Cd4SSe3 (space group P4/mmm) / rev-vdW-DF2 (remark: doubtful) / density of states within about 0.2 eV of the Fermi level: 0.155 states/eV per atom
ZrTiN2 (space group P-6m2), +1.5% biaxial strain in the (0001) plane / SCAN / density of states within about 0.2 eV of the Fermi level: 0.264 states/eV per atom / energy relative to the unstrained cell: 9.961 meV/atom / mean in-plane stress, positive in tension: 8.914 GPa
WZ InAs / PBE / volume: 29.9 Å³ per atom [experimental value: InAs (F-43m): volume = 27.79 Å³/atom (diffraction)]
ScInAl2N4 (space group I-4) / optB88-vdW / volume: 12.7 Å³ per atom
L12 PtAu3 (space group Pm-3m), -0.5% uniaxial strain along [111] / r²SCAN / volume: 16.9 Å³ per atom
t-Te / AM05 / shear modulus (Hill average): 20.53 GPa / Young's modulus (Hill average): 50.32 GPa / elastic constant C11: 46.97 GPa / elastic constant C12: 11.46 GPa / elastic constant C13: 25.32 GPa / elastic constant C33: 71.54 GPa [experimental value: shear modulus = 16.7 GPa (A8), Young's modulus = 41 GPa, C11 = 34.4 GPa (single crystal), C12 = 8.6 GPa (trigonal, single crystal), C13 = 25.7 GPa (single crystal), C33 = 72.2 GPa (single crystal, 295 K, sound velocity)]
CdHgSSe (space group P3m1) / HSE06 / calculated smallest direct gap: 0.387 eV
Fe3Co4Pt (space group Cmmm) / r²SCAN (remark: doubtful: it includes the strain energy of another functional's geometry) / energy of formation: -0.16 eV per atom
HfZrS4, ultrathin sheet, biaxial strain ε_∥ = -3% / PBE0@PBE / calculated smallest direct gap: 2.478 eV
HgZnS2 (space group P3m1), uniaxial strain ∥ [0001]: +1.6% / PBEsol / calculated smallest direct gap: 0.194 eV
BaAu2O4 (space group I4_1/a) / PW91 (remark: doubtful) / hole mass (harmonic mean over directions): 2.370 m_e
Co3Cu2 (space group P-3m1), uniaxial strain ∥ [0001]: +3.6% / LDA / net moment: 0.93 μB per atom
TeMoO6 (space group P4mm) / GW (G0W0@PBE) / calculated smallest direct gap: 2.783 eV
CePdSn (space group F-43m) / PBEsol / volume: 24.2 Å³ per atom [experimental value: CePdSn (Pnma): volume = 23.61 Å³/atom (diffraction)]
BaCaTi2O6 (space group P4mm), +1.5% (001) biaxial strain / MS2 / mean electron mass: 0.71 electron masses
Ba3Ti2SnO9 (space group Cmm2), uniaxial strain ∥ [010]: -1.2% / RPBE / energy relative to the unstrained cell: 1.449 meV/atom / uniaxial stress, positive in tension: -2.713 GPa